Calculated properties

We ran DFT (PBE) on Ti2ZrPb3O9 [Pm] ((010) biaxial strain, ε = +0.8%) and found that its volume is 15 Å³ per atom. When MoNi4 [I4/m] is calculated with DFT (PBEsol), the volume is 11 Å³ per atom. In experiments on MoNi4 (I4/m), the volume is 11.66 Å³/atom (diffraction). When AuInV4Se8 [F-43m] is calculated with MACE-MPA-0 (machine-learned potential), the volume is 23 Å³ per atom. When Bi2Mn2Ba2O [P63/mmc] is calculated with DFT (r2SCAN) (remark: not the ground state), the volume is 29 Å³ per atom. Measurements on Bi2Mn2Ba2O (P63/mmc) find a volume of 28.68 Å³/atom (diffraction). When lithium aluminum telluride [R-3m] is calculated with DFT (PBE), the volume is 25 Å³ per atom. We ran DFT (PBEsol) on α-cobalt [P63/mmc] and found that its volume is 10 Å³ per atom. Experimentally, it has a volume of 11.08 Å³/atom (diffraction). We ran GFN1-xTB (tight binding) on In2PAs [Pmn21] and found that its volume is 27 Å³ per atom. We ran SevenNet-l3i5 (machine-learned potential) on cubic bismuth trifluoride and found that its volume is 12 Å³ per atom. Experiment gives it a volume of 12.10 Å³/atom (295 K, diffraction). We ran CHGNet 0.3.0 (machine-learned potential) on CrTi3CN3 [Cm] ([001] axis strained uniaxially by -3%) and found that its volume is 9 Å³ per atom. When La2MgPb [P63/mmc] is calculated with DFT (PBEsol), the volume is 30 Å³ per atom. We ran DFT (PBE) on BaCaTi2O6 [Fm-3m] and found that its volume is 12 Å³ per atom. We ran DFT (PBEsol) on IrRuSi4 [R-3m] (at 2.5 GPa) and found that its volume is 15 Å³ per atom. When BiSrSbO6 [P312] is calculated with PBE+D3, the volume is 16 Å³ per atom. We ran DFT (PBEsol) on AlCuPtRh [F-43m] (at 3 GPa) and found that its volume is 14 Å³ per atom. When TaScB2 [Pmn21] is calculated with PET-OMat-S (machine-learned potential), the volume is 12 Å³ per atom. We ran SevenNet-l3i5 (machine-learned potential) on LuGe2 [Cmmm] ((100) biaxial strain, ε = +2%) (remark: doubtful: it relaxed to a cell whose proportions differ from the given one's by over 8%) and found that its volume is 21 Å³ per atom. We ran DFT-LDA on Pb2MgS2Se [Immm] ((001) biaxial strain, ε = -3.6%) and found that its volume is 22 Å³ per atom. When FeRuBi2O6 [R3] ((0001) biaxial strain, ε = -3.6%) is calculated with DFT (PBEsol), the volume is 12 Å³ per atom. We ran MACE-MPA-0 (machine-learned potential) on Ni2PtPd [P4mm] and found that its volume is 13 Å³ per atom. When VCa3O4 [Pm-3m] is calculated with DFT (PBEsol), the volume is 12 Å³ per atom. We ran DFT (r2SCAN) on InBN2 [P3m1] and found that its volume is 11 Å³ per atom. We ran vdW-DF-cx on Cd2SSe [P-4m2] ((001) biaxial strain, ε = +1.5%) and found that its volume is 27 Å³ per atom. When niobium(V) oxide [Pmmn] is calculated with r²SCAN+rVV10, the volume is 14 Å³ per atom. Measurements on Nb2O5 (C2/c) find a volume of 11.91 Å³/atom (diffraction). When chalcopyrite magnesium silicon nitride [I-42d] ([110] axis strained uniaxially by -1.5%) is calculated with DFT (PBE), the volume is 11 Å³ per atom.